Compound	Space group	System	Method	Remark	Result	measured
Cl₁₈KRb₂V₃	Imm2	-	DFT-PBEsol	-	energy of mixing from KVCl6 and RbVCl6 in the F-43m structure 0.014 meV/atom	-
Ga₂Ir₄MgSc	P4/mmm	neutral V_Mg, calculated in a cell of 32 atoms	DFT-PBEsol	-	density of states within about 0.4 eV of the Fermi level 0.340 states/eV per atom	-
GeO₈Zr₃	I4̄2m	neutral Ge_Zr (4-fold site), 24-site supercell, all Δμ = 0 relative to the elemental phases	DFT (LDA)	doubtful: it includes the strain energy of another functional's geometry	defect formation energy 6.6 eV	-
GeSiC	I-4m2	Ga substituting for Si, 1 in 10	DFT-PBEsol	-	density of states within about 0.4 eV of the Fermi level 0.123 states/eV per atom	-
Ag₃MnO₈P₂	P1̄	neutral Oᵢ, calculated in a cell of 42 atoms	r2SCAN+rVV10	doubtful: the run may have ended in a false, metastable or unconverged electronic or spin state	net spin moment of the cell 14 μB	-
La2RuPd	Fm-3m	-	DFT-PBEsol	-	calculated band gap 0.0 eV	-
NbAu2	Cmcm	-	PET-MAD-S 1.6 (machine-learned potential)	-	energy of formation -0.1 eV per atom	-
Cu₃S₄Sb	P4̄3m	Mg_Cu, 1 in every 12 substituted	DFT-r2SCAN	-	lattice constant a 5.411 Å; mean distance from the doped site to its 4 nearest neighbours 2.440 Å; change in volume per atom 2.124 %	-
In₅N₂P₃	Cm	(010) face, t_film = 7.8 Å	HISS	-	calculated smallest direct gap 1.960 eV	-
Se₂Te₄W₃	P6̄m2	Sb_Se, 1 in every 8 substituted	DFT-r2SCAN	-	calculated widest gap near the Fermi level 0.595 eV; calculated gap between filled and empty levels 0.000 eV	-
AuSb₂Sn₄	C2/m	(100) face, t_film = 11.9 Å	DFT-r2SCAN	-	calculated band gap 0.0 eV	-
CsLi2Sb	Pmmn	-	DFT-PBEsol	-	energy of formation -0.6 eV per atom	-
Ba₂In₂O₅ (barium indate)	Pmm2	neutral V_O (site 2 of 4), 36-site supercell, all Δμ = 0 relative to the elemental phases	DFT-HSE06	doubtful: it includes the strain energy of another functional's geometry	defect formation energy 3.6 eV	-
cubic potassium tantalate	-	Ca_K, 1 in every 8 substituted	TASK	-	calculated widest gap near the Fermi level 3.336 eV; calculated gap between filled and empty levels 0.000 eV	undoped KTaO3 (Pm-3m): band gap 3.6 eV (powder, diffuse reflectance absorption spectroscopy)
ordered In₀.₅Al₀.₅P₀.₂₅As₀.₇₅	Amm2	Sn_As (site 1 of 2), 1 in every 12 substituted	AM05	doubtful	net spin moment of the cell 0.004 μB; largest spin moment on one atom 0.001 μB	-
Au₄InSb	F4̄3m	-	DFT-HSE06	-	calculated band gap 0.0 eV	-
Fe₅MnNi₆	P4/mmm	-	DFT-HSE06	doubtful: it includes the strain energy of another functional's geometry	energy of formation -0.1 eV per atom	-
Ca₆OSi₂	P2₁/c	Hf_Ca (site 1 of 3), 1 in every 24 substituted	DFT-PBEsol	doubtful: the moment doesn't fit the electron count, so bands are partly filled on this k-mesh	calculated gap between filled and empty levels 0.000 eV	-
CdSTe₂Zn₂	P3m1	(112̄0) face, t_film = 8.5 Å	r2SCAN+SOC	doubtful: it includes the strain energy of another functional's geometry	surface energy 0.3 J/m²	-
Ti3Pd	Pm-3n	-	r2SCAN+SOC	-	density of states within about 0.4 eV of the Fermi level 1.244 states/eV per atom	-
Li₂Na₂OS₃Zr	Cm	-	DFT-HSE06	-	calculated band gap 2.9 eV	-
Ba4Sr3Ca2	C2/m	-	DFT-HSE06	-	density of states within about 0.2 eV of the Fermi level 1.233 states/eV per atom	-
S₃Sc₂Y	P3̄m1	(112̄0) face, t_film = 5.6 Å	DFT (LDA)	doubtful: it includes the strain energy of another functional's geometry	surface energy 1.3 J/m²	-
θ-alumina	-	(100) face, t_film = 5.7 Å	DFT-r2SCAN	-	mean distance to the nearest neighbour 1.781 Å; distance between the film's outermost nuclei 3.882 Å; shortest distance between two atoms 1.764 Å	-